| crystal | symmetry | system | method | remark | result | experimental value |
|---|---|---|---|---|---|---|
| orthorhombic ZnRh₂Ta | No. 47 | - | optB86b-vdW | - | atomic volume 15 Å³ per atom | - |
| K6OTe2 | Fm-3m | - | DFT-HSE06 | - | computed minimum direct band gap 2.102 eV; direction-averaged hole mass mh (harmonic mean) 0.771 m_e | - |
| hexagonal MoScC₂ | No. 194 | - | DFT-PBEsol | doubtful | phonon-limited basal-plane resistivity at 300 K 82.03 μΩ cm; phonon resistivity ρph parallel to c at T = 300 K 177.1 μΩ cm; EPC constant λ 2.451; mean free path of electrons at 300 K 1.293 nm | - |
| tetragonal aluminum nitride (AlN) | No. 136 | under biaxial strain of -2% in the (110) plane | DFT-PBEsol | without LO-TO splitting | highest-frequency Γ mode without LO–TO splitting 839 cm-1 | AlN (F-43m): highest zone-centre phonon 646 cm⁻¹ (film, infrared spectroscopic ellipsometry) |
| tetragonal AgPdY₂ | No. 123 | ε_biax = +2% in the (110) plane, all other strains zero | DFT-HSE06 | - | computed energy gap 0.0 eV | - |
| orthorhombic zinc metavanadate (ZnV₂O₆) | No. 38 | under biaxial strain of +1% in the (001) plane | DFT-r2SCAN | - | strain energy 1.535 meV/atom; mean in-plane normal stress in the tension-positive convention 1.656 GPa | - |
| tetragonal NiIrZrSi₂ | No. 119 | - | DFT-r2SCAN | without LO-TO splitting | highest-frequency Γ mode without LO–TO splitting 536 cm-1 | - |
| trigonal AlSbSiSe | No. 156 | - | rev-vdW-DF2 | - | ΔHf -0.3 eV/atom | - |